First-principles data

manganese cobalt tin oxide MnCoSn₂O₆ (space group R3, rhombohedral), (0001)-plane biaxial strain: -1.5%
functional: rigid-ion Morse (force field)
remark: not the ground state
average volume per atom: 11.3 Å³/atom

magnesium indium aluminum oxide MgInAlO₄ (space group R3m, rhombohedral)
functional: PET-OMat-S (machine-learned potential)
average volume per atom: 11.5 Å³/atom

iron phosphide Fe₃P (space group I4̄, tetragonal), uniaxially strained by +0.5% along [001]
functional: DFT-PBEsol
average volume per atom: 10.7 Å³/atom

intermetallic TaCo₃ (space group R3̄m, rhombohedral), (0001)-plane biaxial strain: -1.2%
functional: EAM (force field)
average volume per atom: 12.1 Å³/atom
measured: unstrained TaCo3 (R-3m): volume = 12.21 Å³/atom (diffraction)

PbZnSSe (space group P3m1), +1.5% uniaxial strain along [1-100]
functional: MACE-MPA-0+D3(BJ) (machine-learned potential)
average volume per atom: 25.4 Å³/atom

hafnium vanadium nickel silicide HfVNiSi₂ (space group I4̄m2, tetragonal)
functional: DFT-PBEsol
average volume per atom: 14.3 Å³/atom

GeSi₃ (space group R3m, rhombohedral), uniaxially strained by +1.2% along [0001]
functional: DFT-PBEsol
average volume per atom: 20.8 Å³/atom

AsGaInP (space group R3m, rhombohedral)
functional: DFT-PBE
average volume per atom: 25.3 Å³/atom

lithium barium strontium fluoride Li₂BaSrF₆ (space group P4/mmm, tetragonal)
functional: PET-MAD-S 1.6 (machine-learned potential)
average volume per atom: 11.9 Å³/atom

Ge₂Sc₂Te₅ (space group P3̄m1, trigonal), P3̄m1 ordering, 29% unlike pairs
functional: rev-vdW-DF2
average volume per atom: 28.5 Å³/atom

wurtzite BeO (space group P63mc), +1% uniaxial strain along [11-20]
functional: Tersoff (force field)
average volume per atom: 7.5 Å³/atom
measured: unstrained BeO (P63mc): volume = 6.90 Å³/atom (diffraction)

AlGaZnO4 (space group Imma)
functional: DFT-PBEsol
average volume per atom: 9.9 Å³/atom

Ir2PtPdSi4 (space group Pm)
functional: PET-MAD-S 1.6 (machine-learned potential)
average volume per atom: 14.6 Å³/atom

TaNbCN (space group P3m1)
functional: DFT-PBE
average volume per atom: 11.2 Å³/atom

Al₂Ga₆NP₇ (space group Pm, monoclinic)
functional: MACE-MPA-0+D3(BJ) (machine-learned potential)
average volume per atom: 18.9 Å³/atom

Al8P7As (space group Cm), +1% biaxial strain in the (010) plane
functional: PET-OMAD-S (machine-learned potential)
average volume per atom: 21.6 Å³/atom

Al₄AsSb₃ (space group I4̄2m, tetragonal), (001)-plane biaxial strain: +2.4%
functional: PET-OMAD-S (machine-learned potential)
average volume per atom: 28.1 Å³/atom

intermetallic Ag₂In₄Sn (space group I4mm, tetragonal), (100)-plane biaxial strain: +0.8%
functional: SevenNet-0 (machine-learned potential)
average volume per atom: 24.5 Å³/atom

InGa2AlAs4 (space group Cm)
functional: DFT (LDA)
average volume per atom: 23.8 Å³/atom

indium gallium aluminum antimonide InGa₂AlSb₄ (space group Cm, monoclinic)
functional: DFT-PBEsol
average volume per atom: 30.1 Å³/atom

Nb6Ni16Ge7 (space group Fm-3m)
functional: DFT-PBE
average volume per atom: 13.0 Å³/atom

CGaTa₂ MAX phase, uniaxially strained by +1% along [0001]
functional: PET-MAD-S 1.6 (machine-learned potential)
average volume per atom: 14.2 Å³/atom

orthorhombic GeMgN₂ (space group Pna2₁, orthorhombic), (100)-plane biaxial strain: +3%
functional: PBE+D3
average volume per atom: 12.6 Å³/atom

Y3ReB7 (space group Cmcm)
functional: CHGNet 0.3.0 (machine-learned potential)
average volume per atom: 11.9 Å³/atom
measured: volume = 11.86 Å³/atom (diffraction)

barium strontium titanium oxide BaSrTi₂O₆ (space group Amm2, orthorhombic), 4 GPa
functional: PET-OMAD-S (machine-learned potential)
average volume per atom: 11.9 Å³/atom

Br₃Cs₃H₃Lu (space group R3m, rhombohedral), 1 GPa
functional: DFT-PBE
average volume per atom: 31.2 Å³/atom

NTeZr₂ (space group Pmm2, orthorhombic)
functional: RPBE
average volume per atom: 18.9 Å³/atom

yttrium scandium indium nitride YSc₂InN₄ (space group P2/m, monoclinic), (001)-plane biaxial strain: +1.5%
functional: LAK
average volume per atom: 13.2 Å³/atom

N₄NbO₄Ta₃ (space group Cm, monoclinic)
functional: rSCAN
average volume per atom: 13.6 Å³/atom

vanadium nickel silver oxide V₄Ni₃AgO₁₂ (space group C2/m, monoclinic)
functional: PBE+U
average volume per atom: 10.2 Å³/atom

SSeW (space group Cm, monoclinic), (100)-plane biaxial strain: +0.8%
functional: GFN1-xTB (tight binding)
average volume per atom: 18.1 Å³/atom

zinc tin nitride ZnSnN₂ (space group P6̄m2, hexagonal)
functional: PBE+D3(BJ)
average volume per atom: 14.9 Å³/atom